Computed values

Hf1 O4 Si1 [I41/amd], temperature: 300
functional: Boltzmann equation in PET-MAD, on a structure that the potential relaxed and DFT didn't
coherence fraction κ_C/κ_L at 300 K (MLIP, BTE): 1.88 %
four-phonon scattering fraction for heat-carrying phonons at 300 K (BTE, MLIP): 3.1 %
phonon mean free path at 50% cumulative lattice thermal conductivity at 300 K (BTE, machine-learning potential): 88.3 nm
κ_lat (a axis, 300 K, MLIP-BTE): 18.78 W/m·K
lattice contribution to the thermal conductivity along b at 300 K (Boltzmann transport, ML interatomic potential): 18.78 W/m·K
κ_ph ∥ c (300 K, BTE, ML potential): 26.95 W/m·K
observed: thermal conductivity = 11 W/(m K) (polycrystal, 295 K), thermal conductivity = 13.3 W/(m K) (polycrystal, 97.6% dense, 303 K, laser flash and hot disk)

O4 Tl2 Zn3 [C2/c], temperature: 300
functional: Boltzmann equation in PET-MAD, on a structure that the potential relaxed and DFT didn't
coherence fraction κ_C/κ_L at 300 K (MLIP, BTE): 45.58 %
four-phonon scattering fraction for heat-carrying phonons at 300 K (BTE, MLIP): 18.2 %
phonon mean free path at 50% cumulative lattice thermal conductivity at 300 K (BTE, machine-learning potential): 1.2 nm
κ_lat (a axis, 300 K, MLIP-BTE): 0.71 W/m·K
lattice contribution to the thermal conductivity along b at 300 K (Boltzmann transport, ML interatomic potential): 0.61 W/m·K
κ_ph ∥ c (300 K, BTE, ML potential): 0.95 W/m·K

O7 P2 Zn2 [C2/c], temperature: 300
functional: Boltzmann equation in PET-MAD, on a structure that the potential relaxed and DFT didn't
coherence fraction κ_C/κ_L at 300 K (MLIP, BTE): 25.00 %
four-phonon scattering fraction for heat-carrying phonons at 300 K (BTE, MLIP): 12.0 %
phonon mean free path at 50% cumulative lattice thermal conductivity at 300 K (BTE, machine-learning potential): 29.9 nm
κ_lat (a axis, 300 K, MLIP-BTE): 2.13 W/m·K
lattice contribution to the thermal conductivity along b at 300 K (Boltzmann transport, ML interatomic potential): 2.49 W/m·K
κ_ph ∥ c (300 K, BTE, ML potential): 2.82 W/m·K

B1 Be2 Cu1 S4 [I-42m], temperature: 300
functional: Boltzmann equation in PET-MAD, on a structure that the potential relaxed and DFT didn't
coherence fraction κ_C/κ_L at 300 K (MLIP, BTE): 1.13 %
four-phonon scattering fraction for heat-carrying phonons at 300 K (BTE, MLIP): 9.3 %
phonon mean free path at 50% cumulative lattice thermal conductivity at 300 K (BTE, machine-learning potential): 170.5 nm
κ_lat (a axis, 300 K, MLIP-BTE): 18.24 W/m·K
lattice contribution to the thermal conductivity along b at 300 K (Boltzmann transport, ML interatomic potential): 18.24 W/m·K
κ_ph ∥ c (300 K, BTE, ML potential): 18.41 W/m·K

Ca1 Ge1 O3 [Pnma], temperature: 300, grain: 20
functional: Boltzmann equation in PET-MAD, on a structure that the potential relaxed and DFT didn't
coherence fraction κ_C/κ_L at 300 K (MLIP, BTE): 10.08 %
four-phonon scattering fraction for heat-carrying phonons at 300 K (BTE, MLIP): 6.5 %
phonon mean free path at 50% cumulative lattice thermal conductivity at 300 K (BTE, machine-learning potential): 23.9 nm
κ_lat (a axis, 300 K, MLIP-BTE): 7.99 W/m·K
lattice contribution to the thermal conductivity along b at 300 K (Boltzmann transport, ML interatomic potential): 8.69 W/m·K
κ_ph ∥ c (300 K, BTE, ML potential): 9.37 W/m·K

MgTe2 [Pbca], temperature: 300
functional: Boltzmann equation in PET-MAD, on a structure that the potential relaxed and DFT didn't
coherence fraction κ_C/κ_L at 300 K (MLIP, BTE): 4.00 %
four-phonon scattering fraction for heat-carrying phonons at 300 K (BTE, MLIP): 14.0 %
phonon mean free path at 50% cumulative lattice thermal conductivity at 300 K (BTE, machine-learning potential): 30.8 nm
κ_lat (a axis, 300 K, MLIP-BTE): 3.11 W/m·K
lattice contribution to the thermal conductivity along b at 300 K (Boltzmann transport, ML interatomic potential): 3.00 W/m·K
κ_ph ∥ c (300 K, BTE, ML potential): 2.74 W/m·K

Mo2 O4 Sr1 [Pnma], temperature: 300
functional: Boltzmann equation in PET-OMat, on a structure that the potential relaxed and DFT didn't
coherence fraction κ_C/κ_L at 300 K (MLIP, BTE): 4.19 %
four-phonon scattering fraction for heat-carrying phonons at 300 K (BTE, MLIP): 4.8 %
phonon mean free path at 50% cumulative lattice thermal conductivity at 300 K (BTE, machine-learning potential): 38.8 nm
κ_lat (a axis, 300 K, MLIP-BTE): 6.20 W/m·K
lattice contribution to the thermal conductivity along b at 300 K (Boltzmann transport, ML interatomic potential): 18.88 W/m·K
κ_ph ∥ c (300 K, BTE, ML potential): 6.72 W/m·K

As2 In1 Rb1 Zn1 [I-4m2], temperature: 300
functional: Boltzmann equation in PET-MAD, on a structure that the potential relaxed and DFT didn't
coherence fraction κ_C/κ_L at 300 K (MLIP, BTE): 10.47 %
four-phonon scattering fraction for heat-carrying phonons at 300 K (BTE, MLIP): 18.1 %
phonon mean free path at 50% cumulative lattice thermal conductivity at 300 K (BTE, machine-learning potential): 9.5 nm
κ_lat (a axis, 300 K, MLIP-BTE): 1.36 W/m·K
lattice contribution to the thermal conductivity along b at 300 K (Boltzmann transport, ML interatomic potential): 1.36 W/m·K
κ_ph ∥ c (300 K, BTE, ML potential): 0.61 W/m·K